Cu₂CdGeSe₂Te₂ (space group C2)
functional: SevenNet-l3i5 (machine-learned potential)
lowest optical phonon frequency at Γ (imaginary shown as negative): 43.07 cm-1

WO₂ (space group Fm3̄m), under biaxial strain of +0.5% in the (001) plane
functional: PET-MAD-S 1.6 (machine-learned potential)
lowest optical phonon frequency at Γ (imaginary shown as negative): 399.8 cm-1

Ag2HgSnS2Se2 (space group Fmm2)
functional: PBEsol
lowest optical phonon frequency at Γ (imaginary shown as negative): 19.45 cm-1
Tr(κL)/3 at 300 K: 0.612 W/m-K
average κL at 300 K (isotopically pure): 0.613 W/m-K

ordered Sc₀.₅In₀.₅N (space group Cm)
functional: HISS
lowest optical phonon frequency at Γ (imaginary shown as negative): 110.1 cm-1

FrPtH (space group Cmcm)
functional: r²SCAN
lowest optical phonon frequency at Γ (imaginary shown as negative): 22.11 cm-1

Zr₃WN₄ (space group Pmm2)
functional: PET-OMat-S (machine-learned potential)
lowest optical phonon frequency at Γ (imaginary shown as negative): 125.6 cm-1

Ir2Ni2GeSi (space group P4mm)
functional: r²SCAN
lowest optical phonon frequency at Γ (imaginary shown as negative): 72.82 cm-1

SrCaNH (space group R3m)
functional: PET-OMAD-S (machine-learned potential)
lowest optical phonon frequency at Γ (imaginary shown as negative): 169.2 cm-1

Ta2Ni2Sn (space group Cmmm), on the lattice of Zr2Ni2Sn
functional: r²SCAN
lowest optical phonon frequency at Γ (imaginary shown as negative): 48.78 cm-1

gamma-Mg₂GeO₄, under biaxial strain of +1% in the (001) plane
functional: PBEsol
lowest optical phonon frequency at Γ (imaginary shown as negative): 192.3 cm-1
mean electronic dielectric constant ε∞: 3.461
n∞ (orientational average): 1.860
birefringence (ne − no): -0.010
measured: unstrained Mg2GeO4 (Fd-3m): refractive index 1.769 (powder, at 589 nm, grain immersion in white light)

AuGeSiP₃ (space group Cm)
functional: r²SCAN
lowest optical phonon frequency at Γ (imaginary shown as negative): 26.80 cm-1

2H-NbSe₂ (space group P6₃/mmc), [11̄00], [0001] shear strain component = +3%
functional: rVV10
lowest optical phonon frequency at Γ (imaginary shown as negative): 14.98 cm-1

ZnTiPt6 (space group P4/mmm)
functional: HSE06
lowest optical phonon frequency at Γ (imaginary shown as negative): 86.50 cm-1

MnNbVO₆ (space group P1)
functional: SevenNet-l3i5 (machine-learned potential)
lowest optical phonon frequency at Γ (imaginary shown as negative): 76.24 cm-1

Ta₅Mo (space group P4/mmm)
functional: vdW-DF2
lowest optical phonon frequency at Γ (imaginary shown as negative): 45.14 cm-1

In3AlP2As2 (space group C2)
functional: r²SCAN
lowest optical phonon frequency at Γ (imaginary shown as negative): 66.96 cm-1

Nb₂PtAu (space group P4/mmm)
functional: PET-OMat-S (machine-learned potential)
lowest optical phonon frequency at Γ (imaginary shown as negative): 73.03 cm-1

VTaC₂ (space group P4mm)
functional: PBEsol
lowest optical phonon frequency at Γ (imaginary shown as negative): 82.60 cm-1

CMo₂ (space group P3̄m1)
functional: HSE06
lowest optical phonon frequency at Γ (imaginary shown as negative): 203.4 cm-1

B₃N₂P (space group I4̄m2), at 6 gigapascals
functional: r²SCAN
lowest optical phonon frequency at Γ (imaginary shown as negative): 369.3 cm-1

ordered Sn₀.₅Ge₀.₅O (space group P4/nmm), +2% [100] uniaxial strain, lateral dimensions fixed
functional: r2SCAN+rVV10
remark: doubtful
lowest optical phonon frequency at Γ (imaginary shown as negative): -105.2 cm-1

YRuZnSi₂ (space group I4̄m2)
functional: PBEsol
lowest optical phonon frequency at Γ (imaginary shown as negative): 142.0 cm-1
phonon contribution to the basal-plane electrical resistivity at 300 K: 65.79 micro-ohm cm
phonon-induced electrical resistivity in the c direction at 300 K: 46.77 micro-ohm cm
λ: 0.608
conduction-electron mean free path at 300 K: 2.681 nm

MgMoPd₆ (space group P4/mmm)
functional: HSE06
lowest optical phonon frequency at Γ (imaginary shown as negative): 105.0 cm-1

LuNi4Ga (space group F-43m)
functional: HSE12s
lowest optical phonon frequency at Γ (imaginary shown as negative): 96.39 cm-1